DFT results

PET-OMAD-S (machine-learned potential) predicts that ordered In₀.₄Ga₀.₆P₀.₄Sb₀.₆ (space group No. 160) has a C44 of 22.30 GPa, a Hill-averaged Poisson ratio of 0.294, a Vickers hardness (empirical model) of 3.779 GPa, a v_L (polycrystal) of 4.027 km s⁻¹, a S-wave velocity of the polycrystalline material of 2.176 km s⁻¹ and a Debye characteristic temperature from elastic data of 240.4 K.
LDA gives Si₅CGe₄ (space group No. 160) (-3% uniaxial strain along [0001]) an electronic density of states near the Fermi level (within about 0.2 eV) of 0.078 states/eV per atom.
PBEsol predicts that Sc₃Rb₃TeSe₅ (space group No. 8) (remark: doubtful) has an average electron effective mass of 0.62 m₀.
LAK gives Pd₂Ta₅ (space group No. 139) (+2.4% biaxial strain in the (001) plane, other dimensions held) an electronic density of states near the Fermi level (within about 0.2 eV) of 0.856 states/eV per atom.
LDA predicts that VSb₂ (space group No. 140) (remark: without LO-TO splitting) has a maximum zone-center phonon frequency (no LO-TO splitting) of 237 1/cm.
PBEsol gives Tl₂Ba₂O₅ (space group No. 46) (+2.4% biaxial strain in the (001) plane) an E(ε) − E(0) of 8.401 meV atom⁻¹ and a mean biaxial stress (tension positive) of 3.060 GPa.
PET-OMat-S (machine-learned potential) predicts that NiHfSi₄ (space group No. 166) has a C44 of 75.97 GPa, a Hill-averaged Poisson ratio of 0.291, a v_L (polycrystal) of 5.947 km s⁻¹, a S-wave velocity of the polycrystalline material of 3.230 km s⁻¹ and a Debye characteristic temperature from elastic data of 428.7 K.
MACE-MPA-0 (machine-learned potential) predicts that Zn₃Rh₆NbHf₂ (space group No. 71) has a lowest zone-center optical phonon frequency (negative if imaginary) of 66.95 1/cm.
HSE06 gives Pd₃Hg₂ (space group No. 12) an average volume per atom of 17.0 Å³ per atom.
r2SCAN gives Au4Zn (space group I4/mmm) a (ρλ)_c of 10.14 10⁻¹⁶ Ω m².
LDA gives PtPdCa₂N₂ (space group No. 47) an average volume per atom of 15.8 Å³ per atom.
PBEsol predicts that ordered Mg₀.₂Hg₀.₄Zn₀.₄Te (space group No. 119) has a reciprocal of the direction-averaged inverse hole effective mass of 0.106 m₀, a G_VRH of 16.39 GPa, an aggregate Young's modulus Y (VRH) of 43.69 GPa, a C11 of 70.06 GPa and a C12 of 23.45 GPa.
HSE06 predicts that SrCaMgS3 (space group C2/c) (on the lattice of SrCaMgSe3) has a computed energy band gap of 3.45 eV.
r2SCAN-L gives In5P2As3 (space group I-4m2) an average volume per atom of 27.5 Å³ per atom.
BEEF-vdW predicts that NiSi (space group Fm-3m) has an average volume per atom of 13.4 Å³ per atom. In the lab, NiSi (Pnma) shows a volume of 12.15 Å³/atom (diffraction).
HSE06 predicts that ZrRhPdPt (space group Pmmm) has a S-wave velocity of the polycrystalline material of 2.801 km s⁻¹ and a Debye characteristic temperature from elastic data of 372.6 K.
HSE06 gives Si₃GeSn₂ (space group No. 156) (-0.75% biaxial strain in the (0001) plane) an average volume per atom of 24.8 Å³ per atom.
PBEsol gives Li3AgSn2O6 (space group P21) an average electron effective mass of 0.55 m₀.
LDA gives CsCl-type CuPd an average volume per atom of 12.6 Å³ per atom. Experiment gives it a volume of 13.34 Å³/atom (diffraction).
r2SCAN predicts that GeSi5 (space group P3m1) (-1.5% biaxial strain in the (0001) plane) has a lattice constant a of 3.813 angstrom, a lattice constant c of 9.534 angstrom, a volumetric mass density of 2.947 g/cm3, a nearest-neighbor distance averaged over all atoms of 2.344 angstrom, a shortest Si–neighbor distance in the first coordination shell of 2.340 angstrom and a longest center-to-vertex distance in the Si coordination polyhedron of 2.398 angstrom.
MACE-MPA-0 (machine-learned potential) predicts that AlYSc₂N₄ (space group No. 99) has an average volume per atom of 11.9 Å³ per atom.
r2SCAN predicts that Pt₂NbMg (space group No. 123) has a volumetric mass density of 13.31 g/cm3, a nearest-neighbor distance averaged over all atoms of 2.779 angstrom, a lattice constant a of 2.879 angstrom, a lattice constant c of 7.637 angstrom and a ⟨d_NN⟩ (Nb site, 12-fold coordination) of 2.836 angstrom.
HSE06 gives HgPb₄S₅ (space group No. 79) an enthalpy of formation of -0.45 eV per atom.
PBE0 gives MgCd4S5 (space group R3m) (-1.2% biaxial strain in the (11-20) plane) an average volume per atom of 24.6 Å³ per atom.
rVV10 gives InCdF2Cl (space group P4mm) a highest zone-center phonon frequency of the computed cell of 402.9 1/cm.
r2SCAN predicts that ordered Mg₀.₅Cd₀.₂₅Zn₀.₂₅Se (space group No. 115) (+1% biaxial strain in the (110) plane) has an average volume per atom of 26.1 Å³ per atom.
HSE06 predicts that monoclinic SrC₂ has a computed energy band gap of 3.40 eV.
SOGGA gives HfZr₂N₃ (space group No. 71) an electronic density of states near the Fermi level (within about 0.2 eV) of 0.312 states/eV per atom.
LDA predicts that 3R-GaCuO₂ has an enthalpy of formation of -1.58 eV per atom.
SevenNet-l3i5 (machine-learned potential) predicts that Sn₂Ag₂La (space group No. 139) has an average volume per atom of 25.2 Å³ per atom.
PBEsol gives NaGaSe2 (space group P-3m1) a C13 of 20.28 GPa, a C33 of 79.92 GPa, a C44 of 19.42 GPa, a Hill-averaged Poisson ratio of 0.288, a v_L (polycrystal) of 4.028 km s⁻¹ and a S-wave velocity of the polycrystalline material of 2.199 km s⁻¹.
vdW-DF-cx gives SnAuSb (space group No. 156) (at 1.5 GPa) a computed energy band gap of 0.00 eV.